Calculated properties

| crystal | space group | case | functional | remark | cell volume per atom [Å^3/atom] | measured |
|---|---|---|---|---|---|---|
| NiAuAg3In | P-6m2 | - | GGA-PBEsol | - | 16.5 | - |
| C5N4 | R3c | +3% equibiaxial strain in (11-20) | PET-OMat-S+D3(BJ) (machine-learned potential) | - | 15.4 | - |
| Mn5Au | P-62m | - | SevenNet-l3i5 (machine-learned potential) | - | 15.0 | - |
| α-oxygen (O) | - | at 4.5 GPa | r2SCAN+D3(BJ) | - | 12.7 | - |
| MgMn4Se2Te3 | I-4m2 | FM state | r²SCAN | - | 29.9 | - |
| alpha-SrAl2O4 | - | -1% equibiaxial strain in (010) | GGA-PBEsol | - | 13.5 | unstrained SrAl2O4 (P21): volume = 13.71 Å³/atom (diffraction) |
| SrF2 | P4/nmm | - | GGA-PBEsol | - | 14.8 | SrF2 (Fm-3m): volume = 15.54 Å³/atom (diffraction) |
| TiGa4 | Im-3m | - | GGA-PBEsol | - | 20.7 | - |
| NbAlF5 | Immm | - | GGA-PBEsol | doubtful: a missing or small moment may come from starting with too little spin, or none | 13.0 | - |
| Fr2HfH6 | P-3m1 | - | r²SCAN | - | 20.8 | - |
| h-TiAl2 | - | - | MEAM (force field) | - | 16.5 | volume = 16.09 Å³/atom (diffraction) |
| NbRu2Ni | P4/mmm | - | GGA-PBEsol | - | 13.5 | - |
| Mo4AlSn | I422 | - | LDA | - | 16.2 | - |
| V3Ru4Zn | R-3m | - | PET-OMat-S (machine-learned potential) | - | 13.6 | - |
| Pt3Ir2Al | Cmmm | - | SG4 | - | 14.4 | - |
| Fe5PdNi6 | Cmmm | uniaxial strain ε = -4.5% along [100] | EAM (force field) | - | 11.6 | - |
| InCuTiCl6 | P312 | -0.75% equibiaxial strain in (0001) | PET-OMAD-S (machine-learned potential) | - | 25.2 | - |
| NO2 | P-1 | at 1.5 GPa | LDA | - | 9.9 | NO2 (P21/c) at ambient pressure: volume = 13.54 Å³/atom (228 K, diffraction) |
| K2AgAuCl5F | Fmm2 | - | PET-MAD-S 1.6+D3(BJ) (machine-learned potential) | - | 25.4 | - |
| B19 TiAu martensite | - | uniaxial strain ε = -0.75% along [010] | EAM (force field) | - | 17.9 | unstrained TiAu (Pm-3m): volume = 17.23 Å³/atom (diffraction) |
| Ag3InGa2Se6 | C2/m | uniaxial strain ε = +3% along [100] | GGA-PBEsol | - | 20.5 | - |
| SrMoS4 | I41/amd | - | HSE | - | 29.3 | - |
| ordered HfGa0.5Al1.5 | R-3m | - | r²SCAN | - | 16.9 | - |
| TaWNb2Si4P4 | I4mm | - | PET-OMat-S (machine-learned potential) | - | 15.0 | - |
| VMoN2 | Pmma | - | GGA-PBEsol | - | 9.1 | - |
| LaPdAs | I41md | - | HSE | - | 22.6 | - |
| Na2PtC6N6 | P-31m | +1% equibiaxial strain in (0001) | GGA-PBEsol | - | 17.3 | - |
| Mg3Hg3Se4Te2 | P3m1 | - | PET-OMAD-S+D3(BJ) (machine-learned potential) | - | 28.5 | - |
| In2Te3 | Cmc21 | -0.5% equibiaxial strain in (001) | PET-MAD-S 1.6+D3(BJ) (machine-learned potential) | - | 33.3 | unstrained In2Te3 (F-43m): volume = 35.18 Å³/atom (diffraction) |
| Mg2Al | Pnma | - | OFR2 | - | 20.0 | - |
| CuCd2ScTe4 | Fmm2 | - | GGA-PBEsol | - | 31.8 | - |
| FeTl2 | I41/amd | - | GGA-PBEsol | - | 22.7 | - |